Simulation summary

CoNi<sub>2</sub>Ge (P4/mmm) by MS-B86bl -> enthalpy of formation -0.26 eV atom⁻¹
TiAl3-type TaPd<sub>3</sub> by DFT-PBEsol -> N(E) within ~0.2 eV of E<sub>F</sub> 0.354 states/eV per atom, average band velocity magnitude at E<sub>F</sub> 5.335 10⁵ m/s, Hill-averaged shear modulus G<sub>H</sub> 100.2 GPa, Young's modulus (Voigt–Reuss–Hill average) 263.9 GPa, elastic stiffness c11 322.5 GPa, elastic stiffness c12 213.7 GPa
Co<sub>2</sub>Cu<sub>5</sub> (R-3m) by DFT (r2SCAN) -> magnetic moment per atom 0.51 μ_B/atom
Ba<sub>2</sub>SrMoO<sub>6</sub> (Fm-3m) by DFT (r2SCAN) (remark: without LO-TO splitting) -> ω<sub>max</sub>(Γ) 821 cm⁻¹
Zr<sub>5</sub>Ti<sub>3</sub>Co<sub>2</sub>Ag<sub>6</sub> (I4mm), at 2.5 GPa by DFT-PBEsol -> cell volume per atom 16.8 Å³ per atom
MoCo<sub>5</sub> (Cmmm), in the unit cell of FeCo<sub>5</sub> by DFT-PBEsol -> v<sub>L</sub> (polycrystal) 6.679 km/s, transverse wave speed c<sub>T</sub> in a polycrystalline solid 3.743 km/s, elastic-constant Debye temperature T<sub>D</sub> 565.2 K
K<sub>2</sub>LiAs (Cmcm) by B3LYP -> calculated minimum direct band gap 2.070 eV
TaRuCoGa (F-43m) by AM05 -> calculated energy band gap 0.00 eV
La3Y3Pd8 (R3) by DFT-PBEsol -> enthalpy of formation -0.83 eV atom⁻¹
Ga<sub>3</sub>Al<sub>2</sub>P<sub>2</sub>Sb<sub>3</sub> (I-4m2) by rMS-RPBEl (remark: doubtful: it includes the strain energy of another functional's geometry) -> enthalpy of formation -0.23 eV atom⁻¹
NbW2Mo3Co7 (R3m), -3.6% biaxial strain in the (0001) plane, other dimensions held by DFT (r2SCAN) -> mean distance to the closest neighbouring atom 2.438 Å, min. Mo–1NN distance 2.615 Å, maximum first-shell bond length around molybdenum 2.960 Å
Ga<sub>4</sub>N<sub>2</sub>AsSb (Pmm2) by DFT (r2SCAN) -> cell volume per atom 18.4 Å³ per atom
RbHg<sub>2</sub>AlTe<sub>4</sub> (I222) by DFT-PBEsol -> lowest q = 0 optical phonon frequency ν<sub>opt</sub> (minus sign if imaginary) 18.22 cm⁻¹
CuPN2 (I-42d), -2.4% uniaxial strain along [001] by DFT (r2SCAN) -> median energy of optical transitions 8.501 eV, elastic strain energy 3.740 meV atom⁻¹, longitudinal stress in uniaxial tension (+) or compression (−) -4.996 GPa
antiperovskite Sc3InN (Pm-3m) by WC -> cell volume per atom 17.2 Å³ per atom; vs expt.: volume = 17.60 Å³/atom (diffraction)
Sr<sub>2</sub>BiSbO<sub>6</sub> (R-3), at 8 GPa by DFT (r2SCAN) -> calculated minimum direct band gap 3.541 eV
SrZrP<sub>2</sub>O<sub>8</sub> (P-3m1) by DFT (r2SCAN) -> enthalpy of formation -3.10 eV atom⁻¹
Sc<sub>3</sub>NiZn<sub>2</sub> (P-3m1), at 9 GPa by vdW-DF2 -> cell volume per atom 16.9 Å³ per atom
TbPdC2 (Amm2), on the lattice of TbNiC2 by DFT-PBEsol -> mean distance to the closest neighbouring atom 1.793 Å, mean bond length between the Pd site and its 4 nearest neighbours 1.948 Å
ScAg<sub>2</sub>SbS<sub>4</sub> (P2/m) by DFT-PBEsol -> elastic-constant Debye temperature T<sub>D</sub> 247.1 K
Si<sub>2</sub>H<sub>2</sub>Cl<sub>4</sub> (P2<sub>1</sub>/c) by rVV10 -> cell volume per atom 22.3 Å³ per atom
Na<sub>2</sub>InBiCl<sub>6</sub> (R3), in the unit cell of Na<sub>2</sub>InBiBr<sub>6</sub> by DFT (r2SCAN) -> calculated minimum direct band gap 3.423 eV
Cs3RbK2Sb2 (P3m1) by DFT-PBEsol (remark: doubtful: the gap is so narrow that the bands may be inverted) -> harmonic mean of the directional hole effective masses 1.176 m₀
TiZr2C2 (Immm), on the lattice of HfZr2C2 by GAM -> N(E) within ~0.2 eV of E<sub>F</sub> 0.539 states/eV per atom
MgTiN2 (I-42d) by MACE-MPA-0 (machine-learned potential) -> lowest q = 0 optical phonon frequency ν<sub>opt</sub> (minus sign if imaginary) 251.8 cm⁻¹
BaAg<sub>2</sub>As<sub>2</sub> (I4/mmm), ε_[001] = -0.8%, uniaxial by PET-MAD-S 1.6 (machine-learned potential) -> cell volume per atom 23.4 Å³ per atom; vs expt.: unstrained BaAg2As2 (I4/mmm): volume = 23.02 Å³/atom (295 K, diffraction)
CuAl2-type FeGe<sub>2</sub>, ε_[100] = +3%, uniaxial by DFT (r2SCAN) (remark: doubtful: the average over energy may be far from the value at the Fermi level itself, and can even change the other way) -> N(E) within ~0.2 eV of E<sub>F</sub> 0.381 states/eV per atom
RbBrI<sub>6</sub> (C2/m), in the unit cell of CsBrI<sub>6</sub> by DD-RSH-CAM (remark: doubtful) -> k (589 nm) 0.000
ordered In<sub>0.5</sub>Al<sub>0.5</sub>Sb (P3m1) by DSH -> calculated energy band gap 0.99 eV
TaCr<sub>2</sub>AlC<sub>2</sub> (P6<sub>3</sub>/mmc) by AM05 (remark: doubtful: it includes the strain energy of another functional's geometry) -> enthalpy of formation -0.28 eV atom⁻¹
ordered W<sub>0.6</sub>Mo<sub>0.4</sub>N (Cm), -0.5% (001) biaxial strain by DFT (LDA) -> N(E) within ~0.2 eV of E<sub>F</sub> 0.522 states/eV per atom
BiGa2AlN4 (Ama2) by hybrid DFT (HSE06) -> cell volume per atom 13.0 Å³ per atom